First-principles data

Within DFT (PBEsol), InB3N4 (P-43m) is found to have an a-axis length of 3.994 angstrom, a D$_{calc}$ of 5.297 g cm⁻³ and a mean nearest-neighbour distance of 1.703 angstrom.

NbWCo$_{6}$ (#187) was studied in MACE-MPA-0 (machine-learned potential), where its ΔE$_{f}$ equals -0.10 eV per atom.

Experiment gives PbSb2O6 (P-31m) at ambient pressure a band gap of 3.54 eV (powder, UV-vis diffuse reflectance). Within HSE06 hybrid DFT, rosiaite-type PbSb$_{2}$O$_{6}$ (pressurized to 3 GPa) is found to have a computed band-gap energy of 3.07 eV.

Within DFT (PBEsol), half-Heusler ScNiSb is found to have a modulus of rigidity (Hill average) of 72.70 GPa, a VRH-averaged elastic modulus E of 180.1 GPa, an elastic modulus C$_{11}$ of 217.4 GPa, an elastic modulus C$_{12}$ of 63.81 GPa and an elastic modulus C$_{44}$ of 70.11 GPa.